Computed values

Calculations on K₂PtSb₂ (space group No. 63) with r²SCAN+SOC yield a me* of 0.16 m_e.
With DFT-HSE06, we obtain for NaRhS₂ (space group No. 164) (ε = +2% along [11-20], all other strain components zero) a calculated Eg of 2.05 eV.
With MACE-MPA-0 (machine-learned potential), we obtain for LaCuSb (space group I41md) (remark: without LO-TO splitting) a top zone-centre optical mode of 193 cm-1.
With B1WC, we obtain for Ga2O3 (space group R-3) a calculated Eg of 4.33 eV. When Ga2O3 (C2/m) is measured, the band gap is 4.9 eV (bulk).
Calculations on Mo (space group Im-3m) (-1.5% uniaxial strain along [001]) with AM05 yield a V/N of 15.1 Å^3/atom. In the lab, unstrained Mo (Im-3m) shows a volume of 15.59 Å³/atom (diffraction).
Calculations on VAu₂ (space group No. 71) with PBEsol+SOC (remark: not the ground state) yield a total magnetic moment per atom of 0.54 μB/atom.
Calculations on MgGeN₂ (space group No. 166) with DFT-r2SCAN yield a direction-averaged hole mass mh (harmonic mean) of 0.685 m_e.
With DFT-r2SCAN, we obtain for Pb₅SnTe₆ (space group No. 12) (+0.75% equibiaxial strain in (100)) a calculated Eg of 0.76 eV.
Calculations on RbHgBiBr₅Cl (space group No. 1) with DFT-PBEsol yield a V/N of 37.3 Å^3/atom.
With optB86b-vdW+U, we obtain for KSmSe₂ (space group No. 166) a mean density of states in a window of roughly ±0.2 eV centred on EF of 1.235 states/eV per atom, a mean magnitude of the group velocity on the Fermi surface of 1.357 10⁵ m/s, a spin polarisation near the Fermi level of 67.01 % and a largest local spin magnetic moment μ_spin of 5.333 μB.
Calculations on CaClI (space group C2/m) with PBEsol+D3 yield a minimum optical phonon frequency ω_min at the Γ point (imaginary modes negative) of 37.74 cm-1.
With DFT-PBEsol, we obtain for BaBiAsO₆ (space group No. 149) a V/N of 15.4 Å^3/atom.